Simulation summary

| formula | space group | system | method | remark | atomic volume [Å^3/atom] | experimental value |
|---|---|---|---|---|---|---|
| CoPdGe | P4/nmm, #129 | - | PBEsol | - | 13.3 | - |
| titanium orthosilicate | C2, #5 | - | PBE | - | 19.1 | - |
| CaTl2Si2 | P4mm | -0.5% biaxial strain in the (110) plane | revPBE+D3(BJ) | - | 28.4 | - |
| ordered Hf$_{0.25}$Zr$_{0.25}$Ti$_{0.5}$O$_{2}$ | Cmm2, #35 | - | SevenNet-0 (machine-learned potential) | - | 11.8 | - |
| ordered Ba$_{0.5}$Ca$_{0.5}$MgO$_{2}$ | P4/mmm, #123 | - | PBE | - | 14.6 | - |
| zinc metavanadate | C2, #5 | +0.8% equibiaxial strain in (001) | PBE | doubtful: this method may have relaxed the cell to another structure than the given one | 14.5 | - |
| anti-CdI2-type tungsten semicarbide | - | -1.6% equibiaxial strain in (0001) | r2SCAN | - | 12.3 | - |
| NbSnS$_{2}$Se$_{2}$ | P3m1, #156 | - | PBE+D3(BJ) | - | 21.3 | - |
| MnFe$_{3}$Ni$_{4}$ | I4/mmm, #139 | ε_[001] = +1%, uniaxial | MACE-MPA-0 (machine-learned potential) | - | 11.5 | - |
| YAlO3 | Pnma | - | PBE | - | 10.4 | YAlO3 (P63/mmc): volume = 12.34 Å³/atom (diffraction) |
| ordered Sr$_{0.5}$Ca$_{0.5}$Ti$_{0.5}$Zr$_{0.5}$O$_{3}$ | F$\bar{4}$3m, #216 | - | r2SCAN | - | 12.9 | - |
| PbAl$_{2}$ZrO$_{6}$ | Imm2, #44 | -3% equibiaxial strain in (010) | PBEsol | - | 10.2 | - |
| manganese metagermanate ilmenite | - | - | MACE-MPA-0 (machine-learned potential) | - | 11.1 | MnGeO3 (Pbca): volume = 12.07 Å³/atom (diffraction) |
| NaAuTe | P4/nmm, #129 | - | PBE+SOC | - | 25.8 | NaAuTe (P63/mmc): volume = 25.54 Å³/atom (diffraction) |
| ZrNbMn | Imma, #74 | - | SevenNet-0 (machine-learned potential) | doubtful: it relaxed to a cell whose proportions differ from the given one's by over 8% | 17.3 | - |
| ordered Ta$_{0.5}$Nb$_{0.5}$C | P$\bar{6}$m2, #187 | -0.75% equibiaxial strain in (0001) | PET-MAD-S 1.6 (machine-learned potential) | - | 11.5 | - |
| CsRbAgBiCl6 | F-43m | - | TPSS | - | 32.3 | - |
| WAsO$_{5}$ | Pnma, #62 | - | SevenNet-l3i5 (machine-learned potential) | - | 16.0 | - |
| wurtzite GaN | P63mc | +1.5% biaxial strain in the (0001) plane | GFN1-xTB (tight binding) | - | 13.3 | unstrained GaN (P63mc): volume = 11.52 Å³/atom (diffraction) |
| ordered Hf$_{0.5}$Zr$_{0.5}$GeO$_{4}$ | I$\bar{4}$, #82 | +1.6% equibiaxial strain in (001) | MACE-MPA-0+D3(BJ) (machine-learned potential) | - | 10.7 | - |
| InGaNAs | Cm, #8 | - | MACE-MPA-0+D3(BJ) (machine-learned potential) | - | 20.0 | - |
| Ta$_{5}$Ge$_{3}$ | I4/mcm, #140 | +0.75% equibiaxial strain in (001) | PBEsol | - | 16.5 | - |
| Ca4EuNi5 | P21/m | - | PBE+U | - | 22.3 | - |
| ordered Mg$_{0.4}$Zn$_{0.6}$O | R3m, #160 | - | PBEsol | - | 11.9 | - |
| MnZn$_{5}$O$_{6}$ | P3m1, #156 | ε_[11$\bar{2}$0] = +1.5%, uniaxial | PET-OMat-S (machine-learned potential) | - | 12.8 | - |
| Ba$_{2}$ZrSnO$_{6}$ | P4/mmm, #123 | - | CHGNet 0.3.0 (machine-learned potential) | - | 15.1 | - |
| In$_{6}$Sn | C2/m, #12 | -1.5% equibiaxial strain in (001) | PBEsol | - | 25.3 | - |
| HfTi$_{2}$SiO$_{8}$ | Pmmm, #47 | at a pressure of 2.5 GPa | r2SCAN | - | 10.3 | - |
| ThCd$_{2}$ | P6/mmm, #191 | - | LDA | - | 23.6 | - |
| wurtzite cadmium sulphide | P6$_{3}$mc, #186 | - | Stillinger-Weber (force field) | - | 24.8 | volume = 25.12 Å³/atom (diffraction) |
| Ca3NiReSe7 | I4mm | - | PET-OMat-S (machine-learned potential) | - | 24.4 | - |
| SrPbGeO4 | P212121 | +2.25% biaxial strain in the (010) plane | PET-MAD-S 1.6 (machine-learned potential) | - | 16.2 | - |